Simulation summary

MgCdY6Zn4 (space group P4/mmm); r²SCAN; calculated E_g 0.00 eV
Fe5Ni6Al (space group Immm), +0.75% uniaxial strain along [001]; HSE; calculated E_g 0.00 eV
Li2SrGeSe4 (space group I-42m); HSE; calculated E_g 2.27 eV
hexagonal β-CuCNS, +1.12% shear strain between [0001] and [11-20]; GLLB-SC; calculated E_g 3.93 eV; vs experiment: unstrained CuCNS (P63mc): band gap 3.6 eV
Sc3RhCo2 (space group I4/mmm), at 3 GPa; BEEF-vdW; calculated E_g 0.00 eV
TaNb6WC4 (space group P3m1), at 2 GPa; MS0; calculated E_g 0.00 eV
Cd3Hg3S2Te4 (space group P3m1); r2SCANh; calculated E_g 0.19 eV
M-type LuTaO4 (space group C2/c), +1% biaxial strain in the (100) plane; MGGAC; calculated E_g 4.76 eV
Mg4IrPdIn2 (space group P-6m2); LDA; calculated E_g 0.00 eV
Zr4As3O (space group Cmmm); GGA-PBEsol; calculated E_g 0.00 eV
Re4Fe2PtPd3 (space group P4mm), on the lattice of Re4Fe2PtNi3; vdW-DF-cx; calculated E_g 0.00 eV
ordered SnCdSe0.5Te1.5 (space group R-3m); HSE; calculated E_g 0.00 eV
RbKNaAgF6 (space group F-43m); r²SCAN; calculated E_g 0.00 eV
ordered InTe0.5Se0.5 (space group P3m1); BEEF-vdW; calculated E_g 0.29 eV
MoO3-II (space group P21/m), -3% uniaxial strain along [100]; HSE; calculated E_g 2.51 eV; vs experiment: unstrained MoO3 (Pnma): band gap 2.9 eV (crystalline)
reidite (ZrSiO4) (space group I41/a), +1.5% biaxial strain in the (110) plane; CAM-B3LYP; calculated E_g 9.27 eV; vs experiment: unstrained ZrSiO4 (I41/amd): band gap 7.1 eV (estimate from synchrotron-excited luminescence spectra)
C4H4N8O2 (space group P21/c); HSE06+D3; calculated E_g 3.48 eV
C2H8FN4O4P (space group Cc); rVV10 (remark: doubtful: the cell isn't fully relaxed); calculated E_g 4.88 eV
HfN (space group P63/mmc); GW (G₀W₀@PBE); calculated E_g 0.00 eV; vs experiment: HfN (Fm-3m): band gap 0 eV (a metal, no gap)
ordered Si0.75Ge0.25C (space group P3m1); GFN1-xTB (tight binding); calculated E_g 2.28 eV
Mg2LaSmCu4 (space group P-6m2); optB88-vdW+U; calculated E_g 0.00 eV
NaScS2 (space group R-3m), +3% uniaxial strain along [11-20]; HSE; calculated E_g 2.67 eV
LaYSn2Sb2O12 (space group P31m), +0.75% biaxial strain in the (0001) plane; HSE; calculated E_g 3.46 eV
Nb2MoO8 (space group Cmm2), -3.6% uniaxial strain along [010], other dimensions held; Hartree-Fock; calculated E_g 10.74 eV